ordered Hg₀.₄Mg₀.₆S₀.₈Se₀.₂ (R3m) was studied in WC, where its volume equals 24.9 Å³/atom.

CaF2 (Fm-3m) was studied in SCAN+rVV10, where its volume equals 13.3 Å³/atom. Experimentally, it has a volume of 13.59 Å³/atom (diffraction).

Within LAK, face-centered cubic metallic silver (+1.5% biaxial strain in the (111) plane) (remark: doubtful: the k-mesh, or the interpolation on it, may be too coarse) is found to have a volume of 19.7 Å³/atom. Experiment gives unstrained Ag (Fm-3m) a volume of 16.87 Å³/atom (diffraction).

Zn2GaAl (C2/m) (-2.4% biaxial strain in the (001) plane) was studied in DFT-HSE06, where its volume equals 16.1 Å³/atom.

ZnCu₆O₈ (Fm3̄m) (-1% uniaxial strain along [111]) was studied in SevenNet-l3i5 (machine-learned potential), where its volume equals 12.6 Å³/atom.

Within DFT-HSE06, K2MgPbI6 (Fm-3m) is found to have a volume of 44.6 Å³/atom.

Within DFT-PBEsol, Pt₇Mn (I4/mmm) (+0.5% uniaxial strain along [110]) is found to have a volume of 14.8 Å³/atom.

AsNO (I2₁2₁2₁) was studied in r2SCAN-L, where its volume equals 14.9 Å³/atom.

Co₅Zr (F4̄3m) (-2.4% uniaxial strain along [111]) was studied in DFT-r2SCAN, where its volume equals 12.5 Å³/atom.

PtZr₂S₆ (P3̄m1) was studied in r2SCAN+rVV10, where its volume equals 21.4 Å³/atom.

TiP₂O₆F₂ (P3̄) (at 1.5 GPa) was studied in r2SCAN+D3(BJ), where its volume equals 12.2 Å³/atom.

Within DFT-PBEsol, NiW₇ (Im3̄m) is found to have a volume of 15.1 Å³/atom.

Fe₃CoMn₂ (Cmmm) was studied in MEAM (force field), where its volume equals 11.8 Å³/atom.

BiGe₆As (R3m) was studied in PET-OMat-S (machine-learned potential), where its volume equals 22.6 Å³/atom.

GaInS₃ (P6₁) (at 3 GPa) was studied in DFT-r2SCAN, where its volume equals 22.2 Å³/atom.

Within MACE-MPA-0 (machine-learned potential), Ba4O2TeSe (Amm2) is found to have a volume of 32.9 Å³/atom.

Within DFT-r2SCAN, Al₂YLaO₆ (P4/mmm) is found to have a volume of 10.4 Å³/atom.

Within DFT-HSE06, PtPdTa₆ (Pm3̄) is found to have a volume of 17.1 Å³/atom.

SnMnNa₂O₄ (P2/m) (spins ferromagnetic) was studied in DFT-r2SCAN, where its volume equals 11.8 Å³/atom.

Within MACE-MPA-0 (machine-learned potential), FeW₃S₄ (P1̄) is found to have a volume of 16.6 Å³/atom.

rutile hafnium(IV) oxide was studied in PET-OMat-S+D3(BJ) (machine-learned potential), where its volume equals 12.5 Å³/atom. As measured, HfO2 (P21/c) has a volume of 11.53 Å³/atom (diffraction).

IrIn2 (Fm-3m) was studied in DFT-PBEsol, where its volume equals 20.9 Å³/atom.

Within DFT-PBEsol, Mn₄SnSe₂Te₃ (I4̄m2) is found to have a volume of 29.4 Å³/atom.

Within HSE06+D3, C₂₄H₁₄N₂O₂Se₂ (P2₁/c) is found to have a volume of 10.7 Å³/atom.